Simulation summary

DFT-r2SCAN gives TiAl6 (space group C2/m, No. 12) a volume of 16 Å³ per atom.

EAM (force field) gives MoPt2Cu (space group Cmmm, No. 65) a volume of 14 Å³ per atom.

DFT-PBEsol predicts that ordered TlBr0.8I0.2 (space group I4/mmm, No. 139) has a volume of 36 Å³ per atom.

DFT-r2SCAN predicts that CaAlSiO4F (space group C2/c) has a volume of 11 Å³ per atom. Experiment gives it a volume of 10.75 Å³/atom (diffraction).

MACE-MPA-0 (machine-learned potential) gives BaPt3As (space group Cmcm, No. 63) a volume of 21 Å³ per atom.

DFT-PBEsol gives ordered Hf0.2Zr0.1Ti0.7Zn (space group I4mm, No. 107) a volume of 16 Å³ per atom.

rVV10 gives ZrSnS4 (space group Cm, No. 8) a volume of 24 Å³ per atom.

DFT-r2SCAN gives CrNbF6 (space group P4/mmm, No. 123) a volume of 16 Å³ per atom. In the lab, CrNbF6 (I4/mmm) shows a volume of 16.22 Å³/atom (293 K, diffraction).

SevenNet-0+D3(BJ) (machine-learned potential) gives ordered In0.5Ga0.5S0.75Se0.25 (space group Cm, No. 8) a volume of 25 Å³ per atom.

DFT-r2SCAN gives InGaTe (space group P3m1, No. 156) a volume of 27 Å³ per atom.

DFT-PBEsol gives LiSr4Nb3O12 (space group Im-3m, No. 229) a volume of 13 Å³ per atom.

rev-vdW-DF2 predicts that Y2OIBr (space group C2/m, No. 12) has a volume of 27 Å³ per atom.

DFT-PBEsol predicts that ordered Sr2.5Ca0.5Sn5 (space group Amm2, No. 38) has a volume of 30 Å³ per atom.

MACE-MPA-0 (machine-learned potential) gives Nb2PtAl3 (space group P63/mmc) a volume of 16 Å³ per atom.

MACE-MPA-0 (machine-learned potential) predicts that CoPd8 (space group I4/mmm, No. 139) has a volume of 15 Å³ per atom.

r²SCAN+SOC predicts that ordered Sr2Al1.5Ga1.5 (space group Amm2, No. 38) has a volume of 29 Å³ per atom.

DFT-r2SCAN gives CuAl6 (space group I4/mmm, No. 139) a volume of 15 Å³ per atom.

DFT-HSE06 predicts that MgHN (space group Ama2) has a volume of 10 Å³ per atom. Experiment gives MgHN (P6/m) a volume of 11.87 Å³/atom (300 K, diffraction).

DFT-r2SCAN gives La3Ni4Ga2 (space group C2/m, No. 12) a volume of 20 Å³ per atom. As measured, it has a volume of 19.89 Å³/atom (diffraction).

MACE-MPA-0 (machine-learned potential) gives Nb5Pt (space group Cmmm) a volume of 18 Å³ per atom.

DFT (LDA) predicts that BaAl2Po4 (space group I422, No. 97) has a volume of 36 Å³ per atom.

DFT (LDA) gives TiS2 (titanium(IV) sulfide) (space group P42/mnm, No. 136) a volume of 18 Å³ per atom. In experiments on TiS2 (C2/m), the volume is 39.12 Å³/atom (diffraction).

rVV10 gives ordered CoTeCl0.5Br0.5 (space group Pmm2, No. 25) a volume of 23 Å³ per atom.

DFT-PBEsol predicts that In3Sb2 (space group P-3m1, No. 164) has a volume of 30 Å³ per atom.